Simulation summary

[PBE0@PBE] zincblende SiGe, (1 1 0) surface, H-capped slab of thickness 21.8 Å: calculated minimum vertical band gap = 2.129 eV
[DFT-HSE06] WMoSe4 in P-6m2, neutral tungsten-on-molybdenum antisite defect, 24-atom simulation cell: calculated largest Eg near the Fermi energy = 1.320 eV, calculated energy gap between occupied and unoccupied states = 1.320 eV; vs measured: Mo0.5W0.5Se2 (monolayer, P63/mmc): optical gap = 1.65 eV (monolayer, 12 K, photoluminescence)
[DFT-PBEsol] HfTiO4 in P2_1, niobium-for-titanium substitution, Nb doping level: 12.5%: largest on-site spin moment = 0.129 Bohr magnetons
[DFT-r2SCAN] α-cristobalite SiO2 in P41212, (001) surface, 7.0 Å film: ionization energy = 8.4 eV; vs measured: SiO2 (amorphous): ionisation energy = 9.4 eV
[PET-OMAD-S (machine-learned potential)] K2Pb7 in P-3m1 (remark: doubtful: it relaxed to a cell whose proportions differ from the given one's by over 8%): bulk modulus B0 = 24 GPa
[DFT-PBE] TiGeSi in Fdd2, (1 0 0) surface, 3.7-Å-thick slab: mean nearest-neighbor separation = 2.506 angstrom, film thickness measured between the outermost atomic centers = 2.883 angstrom, minimum nearest-neighbour distance = 2.473 angstrom
[DFT-PBEsol] hexagonal-diamond Ge in P6_3/mmc, indium at a substitutional site, 1/36 substitution: substitutional energy = 0.6 eV
[DFT-PBEsol] bcc Ta: average volume per atom = 18 Å³/atom; vs measured: volume = 18.01 Å³/atom (diffraction)
[PBE+D3] BiSb3Te6 in Cm, sheet, 3 layers (remark: doubtful): ionization energy = 4.6 eV
[HSE06@PBE] CuAu-ordered AlGaAs2 in P-4m2: calculated energy gap = 1.6 eV
[DFT-PBEsol] Ba4Mg2In2Si3Ge in Fmm2, neutral germanium-on-magnesium antisite defect (next to 1 Ge and 2 Si), 24-atom simulation cell: density of states within about 0.4 eV of the Fermi energy = 0.409 states/eV per atom
[DFT-r2SCAN] PtCuAl4 in P4/mmm: calculated energy gap = 0.0 eV